First-principles data

r²SCAN+rVV10 predicts that the SrCaMgAs2(010) surface [Cmc2_1] has a surface energy of 0.97 J m⁻². G0W0 with the Bethe-Salpeter equation (from r²SCAN) gives ordered Ba1.5Sr0.5SnO3 [P-3m1] (remark: estimated for the indirect exciton, with the direct one at 3.36 eV) a calculated Eg^opt (G0W0+BSE) of 2.97 eV. r²SCAN gives ordered MgSe0.2S0.8 [I4/mmm] a K0 of 76 GPa. r²SCAN predicts that Co2AlO4 [Imma] has a ρ_calc of 5.28 g/cc, a formation energy with respect to competing phases of 0 meV atom⁻¹ and a cohesion energy of 5.51 eV atom⁻¹. r²SCAN predicts that Ti2NbPd [P4/mmm] has a formation enthalpy of -0.32 eV atom⁻¹. diffusion Monte Carlo on cohesion (with LDA's fixed nodes) predicts that Al3Si2P3 [R3m] has a diffusion Monte Carlo cohesive energy of 4.14 eV atom⁻¹. r²SCAN predicts that ZrNb3C4 [R-3m] has a net magnetization of 0.00 Bohr magnetons per atom. HSE06 gives Al2SbAs [I-42d] a calculated smallest direct gap of 1.83 eV. r²SCAN+DMFT at 600 K with a fixed double counting, paramagnetic predicts that Mo2MnB2 [P4/mbm] (double counting: fixed, kelvin: 600) has a gap in the paramagnetic DMFT spectral function of 0.0 eV and a highest DMFT-calculated instantaneous local moment along the quantization axis of 2.51 μ_B. r²SCAN gives CsK2CoO2 [I4/mmm] a largest local moment of 1.69 μ_B, a saturation magnetization of 0.00 T and a ferromagnetic stabilization energy relative to the lowest competing magnetic order of -4 meV per magnetic atom. r²SCAN predicts that Sm3IrGe2 [Pnma] has a ρ_calc of 8.96 g/cc, a formation energy with respect to competing phases of 2 meV atom⁻¹ and a total density of states (TDOS) at EF of 0.47 per eV per atom. HSE06 predicts that S [R-3] has a calculated smallest direct gap of 3.04 eV. r²SCAN predicts that LiSbSe2 [I4_1/amd] has a calculated E_gap of 0.00 eV. r²SCAN+rVV10 gives the LaAg2Bi2(131) surface [Cmcm] a vacuum work function of 3.88 eV. r²SCAN predicts that ScTaN2 [P6_3/mmc] has a shear strain corresponding to the ideal shear strength of 25 % and an ideal strength τ_max for (001)[100] shear of 30.58 GPa. r²SCAN predicts that the HfRhGa(11-20) surface [P-62m] has a surface energy of 2.04 J m⁻². HSE06 gives Rb2TeSe4 [C2/m] a calculated smallest direct gap of 1.79 eV and a calculated Eg^SOC of 1.62 eV. r²SCAN+U predicts that KCuPO4·H2O [P21/c] has a K0 of 33 GPa. r²SCAN gives gamma-P3N5 a net magnetization of 0.00 Bohr magnetons per atom. r²SCAN predicts that HIO3 [P212121] has an atomic volume of 12.6 Å³/atom. In the lab, it shows a volume of 12.63 Å³/atom (diffraction). r²SCAN gives ThCr2Si2-type KNi2Se2 [I4/mmm] a magnetization μ_0M (r2SCAN) of 0.27 T, a self-consistent r2SCAN anisotropy field of 9.4 T, a self-consistent r2SCAN energy-product limit of 15 kJ/m³ and a κ (magnetic hardness, r2SCAN, self-consistent) of 4.14. r²SCAN predicts that K2Na4Be2O5 [P4_2/mnm] has a K0 of 60 GPa. r²SCAN+U predicts that MnSnO4 [Cmmm] has a K0 of 221 GPa. r²SCAN predicts that MnCoP2 [Pmc2_1] has a K0 of 164 GPa.